Computed values

According to DFT (r2SCAN), ScIn (P4/mmm) has an E_form of -0.56 eV/atom. At the DFT (r2SCAN) level, YFe2Ge2 (I4/mmm) shows a crystal density of 6.88 g/cm3, an energy relative to the most stable decomposition products of -27 meV atom⁻¹, a cohesive energy of 4.72 eV/atom and a N(E_F) of 0.32 per eV per atom. According to r2SCAN+U+rVV10, Bi2CuO4 (P4/ncc) has a theoretical smallest direct gap of 1.89 eV. At the DFT (r2SCAN) level, SrO3 (Aea2) shows a crystal density of 3.95 g/cm3, an energy relative to the most stable decomposition products of 71 meV atom⁻¹ and a cohesive energy of 4.09 eV/atom. According to r2SCAN+U, orthorhombic Cr2Mo3O12 has a theoretical band gap E_g of 2.93 eV. According to DFT (r2SCAN), MnRh4In3 (P4/mmm) has an E_form of -0.54 eV/atom. At the DFT (r2SCAN) level, NiB2O4 (C2/c) shows a magnetic moment of 0.00 μB/atom. At the DFT (r2SCAN) level, Ti4MoCo (P3m1) shows a magnetic moment of 0.35 μB/atom. According to r2SCAN+rVV10, Y5Sn2Bi2 (Cmce) has an E_form of -1.00 eV/atom. According to DFT (r2SCAN), ScNi5(21-30) (P6/mmm) has a surface formation energy of 2.25 J m-2. According to DFT (r2SCAN), ZnMo2O4 (Ima2) has a highest magnetic moment on any atom of 0.66 μB, a magnetization of 0.00 T and an absolute spin polarisation at the Fermi level of 0.00 %. At the DFT (r2SCAN) level, ZrSnO4 (P2/c) shows a bulk modulus of 183 GPa. At the DFT (r2SCAN) level, Hf2Fe3Si (P6_3/mmc) shows a highest magnetic moment on any atom of 2.09 μB, a magnetization of 0.61 T, an absolute spin polarisation at the Fermi level of 15 % and an energy of the lowest non-ferromagnetic order relative to the ferromagnetic state of 10 meV per magnetic atom. At the DFT (r2SCAN) level, K2NiH5 (P4/mmm) shows an E_form of -0.27 eV/atom. Measurements on HgO (Pnma) find a density of 11.1 g/cm³ (montroydite, orthorhombic, 277 K) and a cohesive energy of 400 kJ/mol, or 2.07 eV per atom (heats of formation). According to DFT (r2SCAN), montroydite (HgO) (Pnma) has a crystal density of 10.74 g/cm3, an energy relative to the most stable decomposition products of -389 meV atom⁻¹ and a cohesive energy of 2.05 eV/atom. At the hybrid DFT (HSE06) level, B6O (R-3m) shows a theoretical smallest direct gap of 2.81 eV. According to hybrid DFT (HSE06), LaMg3(CN2)2F5 (Cm) has a magnetic moment of 0.00 μB/atom. At the r2SCAN+rVV10 level, Hg2CdS3 (Cc) shows a theoretical band gap E_g of 0.33 eV. At the hybrid DFT (HSE06) level, Sc2Ge2O7 (Fd-3m) shows a theoretical smallest direct gap of 5.71 eV. As measured, TlGaTe2 (I4/mcm) has a volume of 30.48 Å³/atom (diffraction). According to AFQMC on the volume (with the RPA's size correction), TlGaTe2 (I4/mcm) has a B_0 (AFQMC) of 28.3 GPa, a V_0 (AFQMC) of 30.67 Å³/atom and a volume correction ΔV/V from AFQMC of -3.4 %. At the hybrid DFT (HSE06) level, AgCuCdSiTe4 (I-4) shows a theoretical band gap E_g of 1.17 eV. According to rev-vdW-DF2, InSiTe3 (R-3) has a crystal density of 5.59 g/cm3 and an energy relative to the most stable decomposition products of -42 meV atom⁻¹. According to the RPA on the volume (on r2SCAN's orbitals), Mg4TeSe2S (P-4m2) has an equilibrium volume V_0 within the random phase approximation (RPA) of 26.71 Å³/atom. According to G0W0@r2SCAN (with r2SCAN's spin-orbit coupling added), ordered InAs0.5P0.5 (P-4m2) has a theoretical smallest direct gap from G0W0 with spin-orbit coupling of 0.83 eV and a theoretical G₀W₀+SOC gap difference E_g(direct) − E_g(fundamental) of 0.00 eV. At the hybrid DFT (HSE06) level, NaGdTi2O6 (Pmn21) (remark: the magnetic order is undecided) shows a magnetic moment of 0.70 μB/atom. According to DFT (r2SCAN), ZrMoN2(012) (Pnma) has a work function Φ of 3.84 eV. At the DFT (r2SCAN) level, Ca3Al2Ge2 (Immm) shows a bulk modulus of 51 GPa. At the r2SCAN+U level, Mn2(PO4)3 (R-3) shows an average volume per atom of 11.9 Å³/atom. At the r2SCAN+rVV10 level, SbSiSe3 (R-3) shows a shear modulus of elasticity of 15 GPa and an E of 38 GPa. According to DFT (r2SCAN), Hf2TaGe2 (P4/mbm) has a bulk modulus of 165 GPa. At the a learned potential, harmonic, on a structure that the potential relaxed and DFT didn't level, Zr2Co2In (P4/mbm) shows a lowest zone-center optical phonon frequency (MLIP, imaginary shown as negative) of 100 1/cm, a highest Γ-point phonon frequency without LO-TO splitting (machine-learning potential) of 219 1/cm, a lowest cell-doubling zone-boundary phonon frequency (MLIP, imaginary modes shown as negative) of 62 1/cm, a largest imaginary phonon frequency from a machine-learning potential (given as negative, 0 if none) of 0 1/cm, an upper limit of the phonon spectrum predicted by an ML potential of 237 1/cm and a first moment of the normalised phonon DOS from a machine-learned potential of 146 1/cm. According to DFT (r2SCAN), Cs2CrSe3 (Cmcm) has an average volume per atom of 34.2 Å³/atom.